Simulation summary

With HISS+SOC, we obtain for the (11-20) face of KBiSeTe (R3m) (10.9-Å-thick slab) a calculated smallest direct gap of 1.212 eV. Calculations on the (010) face of SrSnS2 (P21/m) (6.2-Å-thick slab) with HSE12s yield a calculated smallest direct gap of 1.143 eV. With HSE06@PBE, we obtain for the (0001) face of ilmenite-type ZnSnO3 (14.0-Å-thick slab) a calculated smallest direct gap of 3.639 eV. Experiment gives bulk ZnSnO3 (R-3) a band gap of 3.7 eV (powder, optical absorption). With DFT-LDA, we obtain for In4AlP4Sb (Imm2) (remark: doubtful: the gap is so narrow that the bands may be crossed or inverted) a calculated smallest direct gap of 0.103 eV. Calculations on the (11-20) face of In2Al2P3As (P3m1) (8.1-Å-thick slab) with hybrid DFT (HSE06) yield a calculated smallest direct gap of 2.548 eV. Calculations on the (100) surface of Rb2NaLaF6 (I4/m) (12.7 Å film) with hybrid DFT (HSE06) yield a calculated smallest direct gap of 6.566 eV. Calculations on the (100) face of RaAg2SiSe4 (I222) (10.3-Å-thick slab) with hybrid DFT (HSE06) (remark: doubtful: the cells may differ in a second way, such as a distortion that only some of them made, so their differences needn't come from the stated change) yield a calculated smallest direct gap of 1.618 eV. Calculations on a 2D form of B2S2O9 (C2) (3 ML) with r²SCAN+D3(BJ) yield a calculated smallest direct gap of 7.968 eV. Calculations on a 2D form of NbSe2Cl2 (P-1) (2 ML) with GLLB-SC yield a calculated smallest direct gap of 2.062 eV. With rVV10, we obtain for a 2D form of Zr2Sn3S7Se3 (Cm) (1L nanosheet) a calculated smallest direct gap of 1.071 eV. Calculations on the (11-20) surface of Ca2MgO3 (P-3m1) (9.7 Å film) with hybrid DFT (HSE06) yield a calculated smallest direct gap of 3.549 eV. With hybrid DFT (HSE06), we obtain for the (11-20) surface of Cd3ZnS3Te (P3m1) (10.3 Å film) a calculated smallest direct gap of 2.061 eV. With optPBE-vdW, we obtain for the (001) face of Cs2TlVSe4 (I-42m) (11.5-Å-thick slab) a calculated smallest direct gap of 0.749 eV. Calculations on WMo3Se4Te4 (Cm) with HSEsol yield a calculated smallest direct gap of 1.611 eV. With PBEsol+D3(BJ), we obtain for In2SeS (Pmn21) a calculated smallest direct gap of 1.506 eV. Calculations on the (100) face of BeHgZnS3 (Imm2) (3.7-Å-thick slab) with hybrid DFT (HSE06) yield a calculated smallest direct gap of 2.803 eV. Calculations on the (100) face of CsTaSBr4 (C2) (11.3-Å-thick slab) with vdW-DF-cx yield a calculated smallest direct gap of 2.117 eV. With HISS, we obtain for H2Cd2O3 (P-3m1) a calculated smallest direct gap of 3.096 eV. Calculations on Mg3Sn5O8 (Cmm2) with r²SCAN+D3(BJ) yield a calculated smallest direct gap of 1.002 eV. Calculations on a (110) slab of KNa2P (≈8-Å-thick layer with the outermost Na substituted by Li, indices in the ordered crystal's lattice basis) with hybrid DFT (HSE06) yield a calculated smallest direct gap of 0.804 eV. Calculations on the (100) face of ZnInNO (Pca21) (14.7-Å-thick slab) with hybrid DFT (HSE06) yield a calculated smallest direct gap of 1.438 eV. With hybrid DFT (HSE06), we obtain for PbSnSe2 (R3m) a calculated smallest direct gap of 1.145 eV. Calculations on the (11-20) face of YScCu2O4 (P-3m1) (6.7-Å-thick slab) with hybrid DFT (HSE06) yield a calculated smallest direct gap of 3.440 eV. Calculations on the (11-20) surface of LaHfSbO6 (P312) (8.1 Å film) with HSEsol yield a calculated smallest direct gap of 4.176 eV. Calculations on the (100) face of K2MgGeS4 (C2) (3.5-Å-thick slab) with hybrid DFT (HSE06) yield a calculated smallest direct gap of 3.206 eV. With hybrid DFT (HSE06), we obtain for the (001) face of Ba2Ag2S2Se (C2/m) (5.9-Å-thick slab) a calculated smallest direct gap of 2.497 eV. Calculations on a 2D form of ZrSnSe4 (Pmn21) (2 ML) with HSE06+D3(BJ) (remark: doubtful) yield a calculated smallest direct gap of 0.856 eV. Calculations on the (101) face of Zr2N2O (I4/mmm) (7.5-Å-thick slab) with HISS yield a calculated smallest direct gap of 4.395 eV. Calculations on the (110) face of GaAl2P3 (C2221) (15.5-Å-thick slab) with DFT (PBEsol) yield a calculated smallest direct gap of 1.085 eV. With HSE06+D3(BJ), we obtain for a sheet of TiSnS3Se (Cm) (1 layer) a calculated smallest direct gap of 1.355 eV. Calculations on the (010) face of Ga6P2As3Sb (Cm) (12.0-Å-thick slab) with GLLB-SC yield a calculated smallest direct gap of 1.997 eV. Calculations on the (100) surface of SiGe (Pnnm) (11.1 Å film, hydrogen-capped) with HSEsol yield a calculated smallest direct gap of 1.760 eV.